Simulation summary

| Formula | Symmetry | System | measured | Theory | Remark | Result |
|---|---|---|---|---|---|---|
| YAlGa<sub>2</sub>N<sub>4</sub> | I-4, no. 82 | +1.6% uniaxial strain along [001] | - | DFT (r2SCAN) | - | lattice parameter along the a axis 4.663 Å; unit cell dimension c 9.318 Å; volumetric mass density 5.104 g cm⁻³; mean nearest-neighbour (NN) spacing 1.971 Å; shortest N–neighbor distance in the first coordination shell 1.917 Å; longest center-to-vertex distance in the N coordination polyhedron 2.217 Å |
| Au<sub>3</sub>Mg | Pm-3m, no. 221 | - | - | DFT (PBEsol) | - | stiffness matrix element C44 38.94 GPa; ν<sub>H</sub> 0.399; longitudinal sound velocity v<sub>l</sub> (polycrystalline) 3.396 km/s; transverse acoustic velocity v<sub>T</sub> in polycrystalline form 1.394 km/s; θ<sub>D</sub> from elastic constants 183.0 K |
| CoSe | P63/mmc | on the lattice of TiSe | - | PW91 | - | magnetic moment 0.5 Bohr magnetons per atom |
| Si<sub>3</sub>N<sub>4</sub> | Fd-3m, no. 227 | on the lattice of Ge3N4 | unstrained Si3N4 (phase not stated): shear modulus 122 GPa, Young's modulus 290 GPa (ceramic, 293 K, 97% dense), Poisson's ratio 0.27 (engineering ceramic) | PET-MAD-S 1.6+D3(BJ) (machine-learned potential) | - | Voigt–Reuss–Hill shear modulus 170.9 GPa; Young's modulus (Voigt–Reuss–Hill average) 361.4 GPa; stiffness matrix element C11 273.9 GPa; stiffness matrix element C12 67.20 GPa; stiffness matrix element C44 239.3 GPa; ν<sub>H</sub> 0.057 |
| wurtzite MgTe | - | - | band gap 3.49 eV (β, wurtzite, direct) | DFT (PBEsol) | - | calculated min. direct gap 2.386 eV |
| InFe2GaO6 | P-3m1 | - | - | DFT (PBE) | - | formation energy -1.4 eV per atom |
| rocksalt InTe | - | - | - | WC | - | near-Fermi-level density of states (DOS, window half-width ≈ 0.2 eV) 0.462 states/eV per atom |
| Hg<sub>2</sub>SSe | P3m1, no. 156 | - | - | PET-OMAD-S+D3(BJ) (machine-learned potential) | - | frequency of the lowest Γ-point optical mode (negative values denote imaginary frequencies) 10.59 cm⁻¹ |
| hcp Al | - | - | Al (Fm-3m): volume 16.41 Å³/atom (diffraction) | EAM (force field) | - | V/N 17 A^3/atom |
| Al<sub>3</sub>In | I4/mmm, no. 139 | -1% biaxial strain in the (001) plane | - | PET-OMat-S (machine-learned potential) | - | V/N 19 A^3/atom |
| CsPbBr<sub>3</sub> | Amm2, no. 38 | - | - | DFT (LDA) | - | calculated bandgap 1.4 eV |
| AcN | P6<sub>3</sub>mc, no. 186 | +1.5% biaxial strain in the (0001) plane, other dimensions held | - | DFT (PBEsol) | without LO-TO splitting | highest-frequency Γ mode without LO–TO splitting 370 cm⁻¹ |
| TiTaCo<sub>8</sub>Cu<sub>2</sub> | R3m, no. 160 | - | - | DFT (PBEsol) | - | near-Fermi-level density of states (DOS, window half-width ≈ 0.4 eV) 1.250 states/eV per atom; spin polarization near E<sub>F</sub> -47.73 %; maximum local spin moment 0.973 μ_B |
| GaSe | - | sheet | - | AM05 | - | conduction band minimum below the vacuum level 3.7 eV |
| wurtzite AlN | P63mc | - | electronic permittivity 4.6 | DFT (LDA) | - | frequency of the lowest Γ-point optical mode (negative values denote imaginary frequencies) 238.2 cm⁻¹; average electronic part of the relative permittivity 4.495 |
| wurtzite AlP | P63mc | - | AlP (F-43m): band gap 2.43 eV | GW (G₀W₀@PBE) | - | calculated bandgap 2.8 eV |